DFT results

With r²SCAN, we obtain for C19Sc8Ti13 (P-3) a ΔEf of -0.74 eV per atom.
With revTPSS, we obtain for MgNi8In3N2 (P2/m) a ΔEf of -0.10 eV per atom.
Calculations on LaS6YZr2 (P21/m) with r²SCAN yield a ΔEf of -2.12 eV per atom.
With r2SCAN+rVV10, we obtain for BaO5Y2Zn (Pnma) a ΔEf of -3.23 eV per atom.
With HSE06, we obtain for O7Si3Sr (P21) a ΔEf of -2.98 eV per atom.
Calculations on AgAl8Bi22O48Y (P1) with r2SCANh yield a ΔEf of -1.75 eV per atom.
With r2SCAN+rVV10, we obtain for InSiS3 (R-3) a ΔEf of -0.74 eV per atom.
Calculations on Ba2TiO4 (barium orthotitanate) (P21/c) with PBEsol yield a ΔEf of -3.09 eV per atom. As measured, it has a formation enthalpy of -2243 kJ/mol.
Calculations on Zr5O4N4 (F-43m) with r²SCAN yield a ΔEf of -2.55 eV per atom.
With PBEsol, we obtain for GeNb2O6 (C2/c) a ΔEf of -2.38 eV per atom.
Calculations on Ba2Rb2S2Se (R-3m) with HSE06 yield a ΔEf of -1.72 eV per atom.
With r2SCANh, we obtain for Ag8Al6F32InMo (P-1) a ΔEf of -2.81 eV per atom.
Calculations on CoNi3Pt2 (Pm) with r²SCAN yield a ΔEf of -0.07 eV per atom.
With r²SCAN, we obtain for Ca2Cu3Rh (R-3m) a ΔEf of -0.26 eV per atom.
Calculations on As4Hf5 (I4/m) with r²SCAN yield a ΔEf of -0.82 eV per atom.
Calculations on BaHf3V8O24 (P-1) with HSE06 yield a ΔEf of -2.85 eV per atom.
With HSE06, we obtain for Cl2CuHg2P (I41/amd) a ΔEf of -0.47 eV per atom.
Calculations on Mg2Be3(PO4)3(OH)·6H2O (P63) with r²SCAN yield a ΔEf of -1.96 eV per atom.
With r²SCAN, we obtain for La12CuMg5Pt5TaO36 (P-1) a ΔEf of -2.82 eV per atom.
With HSEsol, we obtain for Ag6AuO48Sc5Se12 (C2/m) a ΔEf of -1.15 eV per atom.
With r²SCAN, we obtain for BaGe4O9 (barium tetragermanate) (P-6c2) a ΔEf of -2.08 eV per atom.
Calculations on MgMnO3 (R-3) with HSE06 yield a ΔEf of -2.17 eV per atom.
With r²SCAN, we obtain for CaMg2MoO6 (R3) a ΔEf of -2.73 eV per atom.
With r2SCAN0, we obtain for Ba7Ca8PbO16 (Pm) a ΔEf of -2.81 eV per atom.